DFT results

| Crystal | Symmetry | Method | Remark | Result | measured |
|---|---|---|---|---|---|
| Zr7As2P2 | Imm2 | r²SCAN | - | mean interband ε2 from 800 to 2500 nm 36 | - |
| rhombohedral Cs2Sc7CCl18 | R-3 | r²SCAN+rVV10 | - | states at the Fermi level per eV per atom of its element (Sc 3d) 1.42; states at the Fermi level per eV per atom of its element (C 2p) 0.001; states at the Fermi level per eV per atom of its element (Cl 3p) 0.047 | - |
| orthorhombic La3Au5 | Fdd2 | r²SCAN | - | states at the Fermi level per eV per atom of its element (La 5d) 0.98; states at the Fermi level per eV per atom of its element (La 4f) 0.11; states at the Fermi level per eV per atom of its element (Au 5d) 0.055 | - |
| hexagonal HfSb | P63/mmc | r²SCAN | - | plasma frequency 3.60 eV; rms Fermi velocity 4.83 ×10⁵ m/s; resistivity times mean free path 19.6 ×10⁻¹⁶ Ω m²; lowest plasma frequency 2.56 eV; highest plasma frequency 5.08 eV; resistivity times mean free path along best axis 10.7 ×10⁻¹⁶ Ω m² | - |
| orthorhombic Rb2LiPSe4 | Fddd | r²SCAN+rVV10 | - | volume 30.5 Å³/atom | - |
| K3VS4 | Pnma | r²SCAN+rVV10 | - | volume 26.9 Å³/atom | volume = 27.56 Å³/atom (diffraction) |
| monoclinic Mn2Cu3Au4 | C2/m | r²SCAN | metallic, and in good metals electrons carry most of the heat | bulk over shear modulus 3.37; longitudinal sound speed 3.83 km/s; transverse sound speed 1.77 km/s; mean sound speed 1.99 km/s; Debye temperature 240 K; minimum lattice thermal conductivity 0.67 W/(m K) | - |
| hexagonal lanthanum indate (LaInO3) | P63/mmc | r²SCAN | - | electrons per atom (filled shells, La 5d) 1.1; band centre from the valence band top (filled shells, La 5d) -1.84 eV; electrons per atom (filled shells, La 4f) 0.2; band centre from the valence band top (filled shells, La 4f) -0.83 eV; electrons per atom (filled shells, In 5s) 0.6; band centre from the valence band top (filled shells, In 5s) -4.13 eV | - |